monoclinic manganese tetraphosphide [C2/c] by r²SCAN+rVV10 -> average volume per atom 15 A^3/atom; vs experimental value: MnP4 (P-1): volume = 14.61 Å³/atom (diffraction)